Task: estimate the SevenNet-0 (machine-learned potential) result for Cu$_{2}$InGaSe$_{2}$S$_{2}$ (space group Fmm2) (-0.75% uniaxial strain along [010]) (remark: without LO-TO splitting).
Answer: highest optical phonon frequency at Γ 282 1/cm

Task: estimate the PET-MAD-S 1.6 (machine-learned potential) result for KNa$_{2}$Au$_{3}$P$_{2}$ (space group R-3m) (+1.5% shear strain between [1-100] and [0001]) (remark: without LO-TO splitting).
Answer: highest optical phonon frequency at Γ 342 1/cm

Q: What does r2SCAN+SOC give for NbTa$_{2}$C$_{2}$ (space group R-3m)?
A: The density of states N(E) averaged over approximately E$_{F}$ ± 0.2 eV is 0.296 states/eV per atom.

Q: What does HSE06 give for BaCaMg$_{2}$Au$_{4}$Sn$_{2}$ (space group C222)?
A: The calculated band-gap energy is 0.00 eV.

Q: What does r2SCAN give for CsRbAuI (space group F-43m)?
A: The V/N is 42.3 Å³/atom.

Q: What does DD-RSH-CAM give for cubic cesium potassium antimonide (-3% biaxial strain in the (001) plane, other dimensions held)?
A: The calculated direct band gap is 1.934 eV.
Measurements on CsK2Sb (cubic, Fm-3m) find a band gap of 1.0 eV (p-type photocathode).

Task: estimate the PBEsol result for ZrNbF$_{6}$ (space group Fm-3m) (remark: doubtful: a missing or small moment may come from starting with too little spin, or none).
Answer: density of states N(E) averaged over approximately E$_{F}$ ± 0.2 eV 1.048 states/eV per atom

Q: What does r2SCAN+rVV10+SOC give for Ti4ZnInN2 (space group P-6m2)?
A: The ΔE$_{f}$ is -1.23 eV/atom.

Q: What does r2SCAN give for Mg$_{2}$Hg$_{2}$S$_{3}$Se (space group R3m) (-3% biaxial strain in the (11-20) plane)?
A: The wavenumber of the lowest-lying optical phonon at the Brillouin zone centre (negative if imaginary) is 17.86 1/cm.

Q: What does PET-OMAD-S (machine-learned potential) give for Sc$_{3}$InN$_{4}$ (space group Pmmm)?
A: The V/N is 11.5 Å³/atom.

Task: estimate the PBEsol result for Ta2O5 (space group Cmmm) (at 3 GPa).
Answer: bulk modulus B 243 GPa

Q: What does PBEsol give for moganite (silica) (+1.5% biaxial strain in the (010) plane) (remark: without LO-TO splitting)?
A: The highest optical phonon frequency at Γ is 1175 1/cm.
Measurements on unstrained SiO2 (P42/mnm) find a highest zone-centre phonon of 966.2 cm⁻¹ (Raman).

Q: What does HISS give for AgMnO$_{2}$ (space group C2/m) (-1% biaxial strain in the (100) plane) (remark: not the ground state)?
A: The magnetic moment is 1.00 μB/atom.

Task: estimate the SevenNet-0 (machine-learned potential) result for Zr2RuGe (space group P21/m) (on the lattice of Zr2CoGe).
Answer: wavenumber of the lowest-lying optical phonon at the Brillouin zone centre (negative if imaginary) 65.47 1/cm

Task: estimate the rev-vdW-DF2 result for SnZrSe$_{4}$ (space group I-4).
Answer: wavenumber of the lowest-lying optical phonon at the Brillouin zone centre (negative if imaginary) 41.60 1/cm

Task: estimate the PBEsol result for monoclinic Li2LuYSe4 (space group No. 10).
Answer: calculated direct band gap 1.374 eV

Task: estimate the r2SCAN result for Ti$_{2}$VSi$_{2}$Ge (space group Cmmm).
Answer: V/N 14.3 Å³/atom

Task: estimate the SCAN result for 2H-vanadium ditelluride (remark: doubtful: it includes the strain energy of another functional's geometry).
Answer: ΔE$_{f}$ -0.37 eV/atom

Task: estimate the r2SCAN result for CdZn$_{6}$S$_{7}$ (space group R3m).
Answer: wavenumber of the lowest-lying optical phonon at the Brillouin zone centre (negative if imaginary) 31.70 1/cm, average κ$_{L}$ at 300 K 12.83 W/(m K), κ$_{lat}$ ⊥ c at 300 K 14.50 W/(m K), κ$_{ph}$ ∥ c at 300 K 9.496 W/(m K) and mean κ$_{lat}$ of the monoisotopic crystal at T = 300 K 13.65 W/(m K)

Q: What does PBEsol give for Sc$_{2}$InGaN$_{4}$ (space group Amm2)?
A: The average high-frequency dielectric constant is 6.823 and the directionally averaged long-wavelength refractive index is 2.612.

Task: estimate the r2SCAN result for BaBe$_{2}$Sb$_{2}$ (space group I4/mmm).
Answer: V/N 24.5 Å³/atom

Q: What does r2SCAN+D3(BJ)-ATM give for ZnSiPSb (space group Cc) (+1.5% biaxial strain in the (001) plane, other dimensions held) (remark: doubtful)?
A: The average high-frequency dielectric constant is 12.40 and the directionally averaged long-wavelength refractive index is 3.521.

Q: What does r2SCAN give for KRbNa$_{2}$ZrS$_{3}$Se (space group Cm)?
A: The mean separation ⟨d⟩ between rubidium and its 4 closest neighbors is 3.455 Å and the mean separation ⟨d⟩ between potassium and its 4 closest neighbors is 3.178 Å.

Task: estimate the PBEsol result for Co$_{4}$Ni$_{2}$AlIn$_{5}$ (space group I4/mmm).
Answer: V/N 14.1 Å³/atom

Q: What does PBEsol give for orthorhombic sodium tetrafluoroborate (at 3 GPa)?
A: The V/N is 11.0 Å³/atom.
Experimentally, NaBF4 (Cmcm) at ambient pressure has a volume of 12.11 Å³/atom (diffraction).

Task: estimate the PBEsol result for KLi$_{4}$NBr$_{2}$ (space group R-3m).
Answer: V/N 17.8 Å³/atom

Q: What does HSE06 give for monoclinic Pb2Sn2TeSSe2 (space group No. 6)?
A: The ΔE$_{f}$ is -0.44 eV/atom.

Q: What does r2SCAN give for Au$_{2}$Ga$_{2}$Se$_{3}$Te (space group C2)?
A: The V/N is 25.9 Å³/atom.

Task: estimate the PBEsol result for Ti$_{2}$CO (space group I4$_{1}$/amd).
Answer: calculated band-gap energy 0.00 eV

Q: What does r2SCAN+rVV10 give for CaTiB$_{4}$ (space group P6/mmm)?
A: The density of states N(E) averaged over approximately E$_{F}$ ± 0.2 eV is 0.305 states/eV per atom, the ħω_p (directional average) is 4.478 eV, the ω$_{p}$ (basal plane) is 4.871 eV, the intraband plasma energy for polarisation parallel to the c axis is 3.565 eV, the orientation-averaged ρλ product is 12.66 10⁻¹⁶ Ω m² and the ρ$_{0λ}$ within the basal plane is 10.90 10⁻¹⁶ Ω m².

Q: What does HSE06 give for ScTiMo4 (space group F-43m)?
A: The V/N is 17.2 Å³/atom.

Task: estimate the HSE06+BSE result for KF (space group Fm-3m) (+1.6% biaxial strain in the (111) plane, other dimensions held).
Answer: binding energy of the lowest Q = 0 exciton 1.726 eV, lowest bright exciton energy 6.172 eV and refractive index at λ = 589 nm from the Bethe–Salpeter equation 1.475
Measurements on unstrained KF (Fm-3m) find an exciton binding energy of 0.9 eV and a refractive index of 1.36 (mean index).